At the QSGW with the vertex level, cubic KTaO3 shows a quasiparticle band gap from QSGW including vertex corrections of 4.56 eV and a minimum direct band gap from QSGW with vertex corrections of 5.28 eV. Measurements on it find a band gap of 3.6 eV (n-type) and a smallest direct gap of 4.15 eV (295 K, spectroscopic ellipsometry).